Simulation summary

We ran HISS on trigonal MgPb3S4 (space group P3m1, no. 156) and found that its calculated band gap is 1.85 eV. When trigonal CdTiSO6 (space group P312, no. 149) is calculated with HSE, the calculated band gap is 3.59 eV. When orthorhombic Nb6Cu3Ag (space group Amm2, no. 38) (-2.25% biaxial strain in the (010) plane) is calculated with rev-vdW-DF2, the calculated band gap is 0.00 eV. When orthorhombic GaPO4 (gallium(III) phosphate) (space group C2221, no. 20) is calculated with PBE0, the calculated band gap is 7.38 eV. When GaPO4 (P3121) is measured, the band gap is 7.1 eV. We ran DD-RSH-CAM on monoclinic CaOCl (space group C2/m, no. 12) and found that its calculated band gap is 7.92 eV. We ran GGA-PBEsol on monoclinic PbSnS3 (space group C2/m, no. 12) and found that its calculated band gap is 0.23 eV. In experiments on PbSnS3 (orthorhombic, Pnma), the band gap is 1.05 eV. We ran HSE on tetragonal Sc2MnAuC (space group P4/mmm, no. 123) (remark: not the ground state) and found that its calculated band gap is 0.00 eV. We ran HSE on trigonal GeZr2S3Se3 (space group P3m1, no. 156) (+1.5% biaxial strain in the (10-10) plane) and found that its calculated band gap is 0.49 eV.